Simulation summary

trigonal Al6 Ir1 Li3 Ru2 in P-3m1, no. 164 / DFT-r2SCAN / volume 13.5 Å³ per atom
Ga6Ge2BiAs3 in Cm / DFT-r2SCAN / volume 24.2 Å³ per atom
HfTa3Ir4Ge4H in Cm, no spin / DFT-r2SCAN / volume 16.9 Å³ per atom
ZnMnO2 in I41/amd / DFT-HSE06 / volume 10.3 Å³ per atom
tetragonal Mo1 Ni12 Zn3 in P4/mmm, no. 123 / DFT-r2SCAN / volume 11.1 Å³ per atom
Ba5Hf2S11 in P-1 / DFT-r2SCAN / volume 28.3 Å³ per atom
tetragonal Ba7 Bi1 Cu4 Ir4 O24 in P4_2, no. 77 / r²SCAN+U / volume 13.4 Å³ per atom
monoclinic Cl1 O5 Y1 Zr2 in P2_1/c, no. 14 / DFT-r2SCAN / volume 13.9 Å³ per atom
orthorhombic La1 Na1 O6 Ti2 in Pmn2_1, no. 31 / r²SCANh / volume 11.4 Å³ per atom
monoclinic Ca3 Ga8 Mg1 O16 in Pm, no. 6 / DFT-r2SCAN / volume 10.1 Å³ per atom
monoclinic B1 O4 V1 in P2_1, no. 4 / DFT-r2SCAN / volume 14.0 Å³ per atom
orthorhombic Au1 O1 Rb3 in Pnma, no. 62 / DFT-r2SCAN / volume 33.3 Å³ per atom [measured: Au1 O1 Rb3 (Pm-3m): volume = 33.29 Å³/atom (diffraction)]
rhombohedral S2 Sn1 Sr1 in R-3m, no. 166 / DFT-r2SCAN / volume 26.5 Å³ per atom
orthorhombic Ba2 C3 in Pnnm, no. 58 / DFT-r2SCAN / volume 23.4 Å³ per atom
cubic Ba2 O6 Sn1 Ti1 in Fm-3m, no. 225 / DFT-HSE06 / volume 13.3 Å³ per atom
tetragonal La1 Rh1 Si3 in I4mm, no. 107 / DFT-r2SCAN / volume 18.0 Å³ per atom
CdBe3Te4 in P-43m / DFT-r2SCAN / volume 25.6 Å³ per atom
rhombohedral K1 S6 Sc3 Zr2 in R-3m, no. 166 / DFT-r2SCAN / volume 19.3 Å³ per atom
monoclinic As1 Bi1 O4 in P2_1/m, no. 11 / DFT-PBEsol / volume 14.7 Å³ per atom [measured: As1 Bi1 O4 (P21/c): volume = 13.35 Å³/atom (diffraction)]
LiAgMgSnO4 in P21/c / r²SCAN+rVV10 / volume 11.4 Å³ per atom
orthorhombic Ir1 O3 Ra1 in Pnma, no. 62 / DFT-r2SCAN / volume 15.5 Å³ per atom
orthorhombic Co1 O12 Ta3 Ti2 in Cmm2, no. 35 / DFT-r2SCAN / volume 11.2 Å³ per atom
orthorhombic Ga1 Ge1 Ni1 in Cmce, no. 64 / DFT-r2SCAN / volume 14.4 Å³ per atom
TlAg2Zn2(AsO4)3 in C2/c / DFT-r2SCAN / volume 12.6 Å³ per atom